[r2SCAN] Ag2TeO3 (Cm): calculated E_gap = 2.15 eV
[r2SCAN] KTaN2 (I-42d): calculated E_gap = 3.07 eV; vs expt.: KTaN2 (Pbca): band gap = 2.5 eV (powder, diffuse reflectance)
[HSE06] B2TeO6 (R-3): calculated E_gap = 5.20 eV
[HSE06] PbPtCl6 (R-3m): calculated E_gap = 2.56 eV
[DD-RSH-CAM with spin-orbit coupling] SrCaSi (Pnma): calculated E_gap = 0.80 eV
[HSE06] CsBePO4 (Pnma): calculated E_gap = 7.29 eV
[DD-r2SCANH with spin-orbit coupling] BaCaZr2O6 (Imm2): calculated E_gap = 6.20 eV
[r2SCANh] CsCuS2 (Cmcm): calculated E_gap = 1.46 eV